First-principles data

Crystal  Symmetry  System  experiment  Functional  Remark  Result
Cs2NaLaCl6  P4/mmm  at 6 GPa  -  r2SCAN  doubtful  hole mass (harmonic mean over directions) 3.628 m_e
BaCaH$_4$  P$\bar{6}$m2  constrained to the CaPbH$_4$ lattice  -  LDA  -  mean distance to the nearest neighbour 2.238 Å; mean distance from the Ba site to its 3 nearest neighbours 2.217 Å
anatase hafnia  -  -  HfO2 (monoclinic, P21/c): band gap = 5.7 eV  GW (G₀W₀@PBE)  -  computed band gap 6.35 eV
Bi2Te3  R-3m  -  band gap = 0.14 eV (rhombohedral, ceramic, 300 K, FTIR optical absorption)  r2SCAN  -  computed band gap 0.45 eV